## cubic perovskite HgCsF3 (Pm-3m, no. 221), +1% biaxial strain in the (001) plane
PBE results
strain energy per atom: 1.017 meV per atom
half-trace of the in-plane stress tensor (compression negative): 0.798 GPa

## InAlN2 (P3m1)
r²SCAN+rVV10 results
volume: 12.9 Å³ per atom

## CaNi2Si2 (I4/mmm), at 6 GPa
BLYP results
mean density of states in a window of roughly ±0.2 eV centred on EF: 0.557 states/eV per atom

## Pt2HgSe3 (P-3m1)
r2SCAN results
volume: 21.6 Å³ per atom
experiment: Pt2HgSe3 (C2/m): volume = 23.82 Å³/atom (diffraction)

## Fe2CaO4 (Cmcm, no. 63), +1% uniaxial strain along [001]
SevenNet-0 (machine-learned potential) results
strain energy per atom: 0.621 meV per atom
uniaxial stress σ (positive in tension): 1.784 GPa

## ZnSiO3 (C2/m, no. 12), -2.25% uniaxial strain along [010]
PW91 results
CBM effective mass: 0.32 m₀

## wurtzite AlSb
r2SCAN results
volume: 29.5 Å³ per atom
experiment: AlSb (F-43m): volume = 28.86 Å³/atom (diffraction)

## Sn4NiAu3 (P-3m1, no. 164)
MACE-MPA-0 (machine-learned potential) results
G_Hill: 22.32 GPa
Young's modulus (Voigt–Reuss–Hill average): 61.19 GPa
elastic constant C11: 104.4 GPa
elastic constant C12: 71.17 GPa
elastic constant C13: 58.38 GPa
elastic constant C33: 124.6 GPa

## MnLi2F6 (P-3m1, no. 164), +2% biaxial strain in the (0001) plane
PBEsol results
a: 8.666 Å
lattice constant c: 4.330 Å
crystal density: 3.233 g/cm3
mean nearest-neighbor separation: 1.863 Å
minimum first-shell coordination distance d_min of Li: 2.005 Å
maximum first-shell Li–neighbour separation r_max: 2.118 Å
experiment: unstrained MnLi2F6 (P-3m1): a = 8.42, c = 4.59 Å (diffraction)

## Ti2ZrPb3O9 (Pm, no. 6), +2.25% biaxial strain in the (001) plane, other dimensions held
PBEsol results
remark: doubtful
hole conductivity effective mass (directional harmonic mean): 0.580 m₀

## SnSi5Ge6 (C2, no. 5), +3% uniaxial strain along [010]
AM05 results
volume: 22.9 Å³ per atom

## tetragonal perovskite HfSrO3
HSE06 results
computed band gap: 5.66 eV
experiment: HfSrO3 (cubic perovskite, Pm-3m): band gap = 6.1 eV